Crystal, Space group, lab value, Method, Calculated energy band gap [eV]
Zn₂AuCa₂, #71, -, N12, 0.00
Ag₂BeGeO₄, #82, -, HISS+SOC, 3.09
Hg2Zn3STe4, R3m, -, HSE06, 0.48
ordered Ga₀.₂In₀.₈As, #44, "Ga0.2In0.8As (alloy, zinc blende, F-43m): band gap 0.52 eV (film, 300 K, photoluminescence)", r²SCAN, 0.15
Al₃In₃Sb₂As₄, #156, -, r²SCAN, 0.54
ordered Sc₀.₅Al₀.₅N, #156, -, HSE06, 4.44
Ti₄C₃O, #65, -, BLYP+U, 0.00
CrRbTe₂, #160, -, optB86b-vdW+U, 0.17